DFT (PBEsol) run on monoclinic GaAl5P4As2 (Cm) finished: calculated widest DOS gap near the Fermi level E_F = 1.465 eV, calculated energy separation between the highest filled and lowest empty states = 1.465 eV
DD-r²SCANH run on orthorhombic strontium vanadium oxide (SrV3O7) (Pmmn) finished: calculated widest DOS gap near the Fermi level E_F = 4.453 eV, calculated energy separation between the highest filled and lowest empty states = 4.453 eV, largest single-site spin moment (m_max) = 1.041 Bohr magnetons
DD-r²SCANH run on monoclinic SbS2 (C2/m) finished: calculated widest DOS gap near the Fermi level E_F = 1.685 eV, calculated energy separation between the highest filled and lowest empty states = 1.685 eV
DD-RSH-CAM run on tetragonal Cs4Cl3Br (I4/mmm) finished: calculated widest DOS gap near the Fermi level E_F = 7.976 eV, calculated energy separation between the highest filled and lowest empty states = 7.976 eV
mBJ run on wurtzite-stannite Cu2CdGeS4 (Pmn2_1), Ag_Cd defect, 1 out of 4 finished: calculated widest DOS gap near the Fermi level E_F = 1.331 eV, calculated energy separation between the highest filled and lowest empty states = 0.000 eV; vs lab value: undoped Cu2CdGeS4 (orthorhombic, Pmn21): band gap 2.05 eV
HSE06 hybrid DFT run on orthorhombic titanium manganese oxide (TiMnO4) (Cccm), neutral Va_O defect (next to 1 Mn and 2 Ti), 36 atoms/cell finished: calculated widest DOS gap near the Fermi level E_F = 1.386 eV, calculated energy separation between the highest filled and lowest empty states = 1.193 eV, net spin magnetic moment per cell = 18 Bohr magnetons, largest single-site spin moment (m_max) = 3.320 Bohr magnetons
r²SCANh run on γ-Ni2SiO4 finished: calculated widest DOS gap near the Fermi level E_F = 4.045 eV, calculated energy separation between the highest filled and lowest empty states = 4.045 eV, largest single-site spin moment (m_max) = 1.726 Bohr magnetons; vs lab value: Ni2SiO4 (Pnma): ordered moment 2.08 μB (for Ni, the larger of two sites' moments, at 2 K, by neutron diffraction, on a powder)
DFT (PBEsol) run on In4Ga4P7As (Cm), Mg substituting for In (site 3 of 4), 12.5% Mg finished: calculated widest DOS gap near the Fermi level E_F = 0.608 eV, calculated energy separation between the highest filled and lowest empty states = 0.000 eV
rev-vdW-DF2 run on HfSSe (P-1), Cl substituting for S, 1 in 12 finished: calculated widest DOS gap near the Fermi level E_F = 0.719 eV, calculated energy separation between the highest filled and lowest empty states = 0.000 eV
r2SCAN meta-GGA run on monoclinic lithium barium zirconium sulfide (Li2Ba2ZrS5) (C2/m) finished: calculated widest DOS gap near the Fermi level E_F = 1.359 eV, calculated energy separation between the highest filled and lowest empty states = 1.359 eV
HISS run on InAlB4N6 (P3m1), Si substituting for In, 1 in 4 finished: calculated widest DOS gap near the Fermi level E_F = 1.814 eV, calculated energy separation between the highest filled and lowest empty states = 1.814 eV, net spin magnetic moment per cell = 1 Bohr magnetons, largest single-site spin moment (m_max) = 0.239 Bohr magnetons
DFT (PBEsol) run on Mg2TiO4 (P4122), Sb substituting for Mg (4-fold site), 1 in 8 (remark: doubtful) finished: calculated widest DOS gap near the Fermi level E_F = 1.474 eV
DFT (PBEsol) run on orthorhombic Cu2ZnSiS2Se2 (Fmm2), Ga_Si defect, 1 out of 4 finished: calculated widest DOS gap near the Fermi level E_F = 0.722 eV, calculated energy separation between the highest filled and lowest empty states = 0.000 eV
r²SCAN+D3(BJ) run on hexagonal sodium calcium aluminum arsenide (Na3Ca3AlAs4) (P6_3mc) finished: calculated widest DOS gap near the Fermi level E_F = 1.328 eV, calculated energy separation between the highest filled and lowest empty states = 1.328 eV
HSE06 hybrid DFT run on Pb5CdSe3Te3 (Pmm2), Al substituting for Pb (site 3 of 5), 1 in 10 finished: calculated widest DOS gap near the Fermi level E_F = 0.671 eV, calculated energy separation between the highest filled and lowest empty states = 0.000 eV
DFT-LDA run on CsIn5S8 (C2/m), neutral In vacancy (site 3 of 3), 42-atom cell finished: calculated widest DOS gap near the Fermi level E_F = 0.677 eV, calculated energy separation between the highest filled and lowest empty states = 0.000 eV
AM05 run on orthorhombic barium calcium tin oxide (BaCaSn2O6) (Pmn2_1) finished: calculated widest DOS gap near the Fermi level E_F = 1.716 eV, calculated energy separation between the highest filled and lowest empty states = 1.716 eV
HSE06 hybrid DFT run on tetragonal Cs2ThBr5I (I4mm), neutral Va_Br defect (3-fold site), 36 atoms/cell finished: calculated widest DOS gap near the Fermi level E_F = 3.528 eV, calculated energy separation between the highest filled and lowest empty states = 1.334 eV, net spin magnetic moment per cell = 1 Bohr magnetons, largest single-site spin moment (m_max) = 0.320 Bohr magnetons
SCAN+rVV10 run on cubic K2SCl6 (Fm-3m) finished: calculated widest DOS gap near the Fermi level E_F = 2.187 eV, calculated energy separation between the highest filled and lowest empty states = 2.187 eV
HSE06+D3(BJ) run on trigonal ZrVAt6 (P-31m), neutral Zr_At defect, 24 atoms/cell (remark: doubtful: the run may have ended in a false, metastable or unconverged electronic or spin state) finished: calculated widest DOS gap near the Fermi level E_F = 0.707 eV, calculated energy separation between the highest filled and lowest empty states = 0.707 eV, net spin magnetic moment per cell = 10 Bohr magnetons
vdW-DF3-opt2 run on monoclinic strontium calcium hafnium oxide (Sr3CaHf4O12) (Pm), Sn_Hf defect (site 1 of 2), 1 out of 8 finished: calculated widest DOS gap near the Fermi level E_F = 4.386 eV, calculated energy separation between the highest filled and lowest empty states = 4.386 eV
HSE06 hybrid DFT run on cubic TiSiO4 (F-43m) finished: calculated widest DOS gap near the Fermi level E_F = 5.861 eV, calculated energy separation between the highest filled and lowest empty states = 5.861 eV
DFT (PBEsol) run on trigonal cesium manganese chromium fluoride (CsMnCrF6) (P312), neutral Li_i defect, 27 atoms/cell finished: calculated widest DOS gap near the Fermi level E_F = 1.589 eV, calculated energy separation between the highest filled and lowest empty states = 0.000 eV
HSE06 hybrid DFT run on orthorhombic BeSiN2 (Pna21), Rh substituting for Si, 1 in 8 finished: calculated widest DOS gap near the Fermi level E_F = 2.609 eV, calculated energy separation between the highest filled and lowest empty states = 1.783 eV, net spin magnetic moment per cell = 1 Bohr magnetons, largest single-site spin moment (m_max) = 0.448 Bohr magnetons